First-principles data

compound, symmetry, case, method, calculated VBM–CBM gap [eV], measured
tetragonal InScMgC2, P-4m2, -, DFT-PBE, 0.59, -
monoclinic NbSeSBr2, C2/m, "two-dimensional structure, 1 layer", DFT-r2SCAN, 1.48, -
diamond cubic Si, Fd-3m, -, DFT (LDA), 0.51, band gap 1.11 eV (300 K)
ordered W0.8Mo0.2, -, "(100)-oriented film, about 13 Å thick ({211} on the underlying cubic axes), with Co for the outermost W", DFT-PBE, 0.00, -
ZB InP, -, -, WC, 0.52, band gap 1.42 eV (zincblende)
trigonal VFe2N3, P3m1, -, DFT-PBEsol, 0.00, -
rhombohedral ordered AlP0.5As0.5(11-20), R-3m, 12.7 Å film, DFT-r2SCAN, 0.00, -
orthorhombic Zn2HgS2Se, Imm2, -, PBE+D4, 0.62, -